Simulation summary

- Sr$_2$HfTiO$_6$ (P4/mmm, #123): PBEsol (remark: doubtful) hole effective mass (harmonic mean over directions) 1.293 mₑ
- diamond-cubic Ge (Fd$\bar{3}$m, #227): PET-MAD-S 1.6 (machine-learned potential) V/N 23.0 Å3/atom; vs measured: volume 22.63 Å³/atom (diffraction)
- rock-salt TiN (Fm$\bar{3}$m, #225): PBE compression modulus 280 GPa; vs measured: bulk modulus 292 GPa
- HfVN$_2$ (P$\bar{6}$m2, #187): RPBE (remark: doubtful) average Fermi velocity 3.371 10⁵ m/s
- Ga$_6$P$_5$As (P3m1, #156), +1% biaxial strain in the (0001) plane: PBE+D3 calculated min. direct gap 0.861 eV
- HfSSe (R3m, #160): GW (G₀W₀@PBE) calculated VBM–CBM gap 0.81 eV
- cubic K$_3$Sb (Fm$\bar{3}$m, #225), at 2 GPa: GW (G₀W₀@LDA) calculated min. direct gap 2.389 eV; vs measured: K3Sb (cubic, Fm-3m): band gap 1.4 eV (p-type photocathode)
- hexagonal FeSe (P6$_3$/mmc, #194): PBE net spin moment 1.20 Bohr magnetons per atom
- GeSSe (P3m1), +0.5% uniaxial strain along [1-100]: PBE+D3(BJ) V/N 20.9 Å3/atom
- KNa$_2$BN$_2$ (I4/mmm, #139): PET-OMat-S (machine-learned potential) Hill shear modulus 10.37 GPa, Young's modulus E in the Hill approximation 28.81 GPa, elastic tensor component C$_{11}$ 80.74 GPa, elastic tensor component C$_{12}$ 14.71 GPa, elastic tensor component C$_{13}$ 28.73 GPa, elastic tensor component C$_{33}$ 88.69 GPa
- Hf$_2$Ti$_2$Si$_3$Ge (Pm, #6), +1.8% shear strain between [001] and [010]: PBE density of electronic states g(E) within roughly 0.2 eV on either side of the Fermi level 0.284 states/eV per atom, strain energy per atom 2.310 meV per atom, τ 2.499 GPa
- Pt2Si (P-62m), +1.5% uniaxial strain along [1-100]: MACE-MPA-0 (machine-learned potential) strain energy per atom 0.059 meV per atom, uniaxial stress (tension positive) 0.233 GPa
- Ta3Ag3Sn2 (P4mm): PET-OMat-S (machine-learned potential) elastic tensor component C$_{44}$ 37.70 GPa
- MnIr$_2$Au (Pmm2, #25): LDA (remark: not the ground state) net spin moment 0.77 Bohr magnetons per atom
- Hf$_6$NiSb$_2$ (P$\bar{6}$2m, #189), -0.5% biaxial strain in the (0001) plane: PBEsol unit-cell edge length a 7.584 Å, lattice parameter c 3.590 Å, crystallographic density D$_x$ 12.75 g/cm3, average nearest-neighbor distance 2.767 Å, shortest Ni–X distance (X in the first shell) 2.557 Å, distance from Ni to its farthest first-shell neighbor 2.557 Å; vs measured: unstrained Hf6NiSb2 (P-62m): a = 7.64, c = 3.641 Å (polycrystal, powder XRD)
- monoclinic CrTeO₃F (P2₁/c, no. 14): PBE+U largest atomic spin magnetic moment 2.930 μB
- Sr$_2$CuO$_3$ (Immm, #71), +1.5% uniaxial strain along [010]: PBEsol V/N 14.3 Å3/atom; vs measured: unstrained Sr2CuO3 (Immm): volume 14.54 Å³/atom (diffraction)
- HgCd$_3$S$_3$Se (P3m1, #156): PET-OMat-S (machine-learned potential) V/N 27.3 Å3/atom
- TiO$_2$ (P6$_2$22, #180), -4.5% biaxial strain in the (11-20) plane, other dimensions held: revPBE calculated VBM–CBM gap 3.81 eV; vs measured: TiO2 (TiO2(B)): band gap 3.0 eV (n-type)
- Li$_2$RhAl (F$\bar{4}$3m, #216), +1.2% uniaxial strain along [110]: MACE-MPA-0 (machine-learned potential) V/N 13.7 Å3/atom; vs measured: unstrained Li2RhAl (F-43m): volume 13.57 Å³/atom (diffraction)
- Na$_6$Cr$_7$O$_{14}$ (R$\bar{3}$, #148): PBE+U heat of formation -2.24 eV/atom
- PtNiAgCu5 (Pmm2), +1.5% uniaxial strain along [001]: SevenNet-0 (machine-learned potential) V/N 13.0 Å3/atom
- HfPbO4 (Cmmm): PBE lowest optical-branch frequency at the BZ center (negative for an imaginary mode) 91.88 cm⁻¹
- AgCuSn (P3m1, #156): MACE-MPA-0 (machine-learned potential) V/N 19.1 Å3/atom
- PbSrZrSnO$_6$ (P4/mmm, #123), on the lattice of BaSrZrSnO6: PBEsol average nearest-neighbor distance 2.222 Å, average distance from the Pb site to its 12 nearest neighbors 2.939 Å
- LuInGa$_2$O$_6$ (P$\bar{3}$m1, #164): PBE calculated VBM–CBM gap 2.02 eV
- Zn2SeTe (Pmn21): PBEsol hole effective mass (harmonic mean over directions) 0.209 mₑ, Hill shear modulus 25.42 GPa, Young's modulus E in the Hill approximation 66.31 GPa, Voigt-Reuss-Hill Poisson ratio ν$_{VRH}$ 0.304, longitudinal sound speed in the polycrystalline material 4.023 km s⁻¹
- ScPbPI2 (P-6m2): LDA V/N 36.4 Å3/atom
- TaWAs2 (Pmm2), -3.6% biaxial strain in the (100) plane: r2SCAN density of electronic states g(E) within roughly 0.2 eV on either side of the Fermi level 0.367 states/eV per atom, average Fermi velocity 4.371 10⁵ m/s, strain energy per atom 55.29 meV per atom, mean in-plane normal stress in the tension-positive convention -14.63 GPa
- Ti$_2$CdSi (Pmmm, #47), +1.8% shear strain between [010] and [100]: PBEsol average nearest-neighbor distance 2.712 Å, shortest Cd–X distance (X in the first shell) 2.858 Å, distance from Cd to its farthest first-shell neighbor 2.929 Å
- LaCuPb (P6$_3$/mmc, #194): PET-OMat-S (machine-learned potential) heat of formation -0.41 eV/atom
- B1 ScN, +0.75% shear strain between [001] and [110]: PET-OMAD-S (machine-learned potential) (remark: without LO-TO splitting) top zone-centre optical mode 343 cm⁻¹; vs measured: ScN (Fm-3m): highest zone-centre phonon 340.7 cm⁻¹ (film, spectroscopic ellipsometry)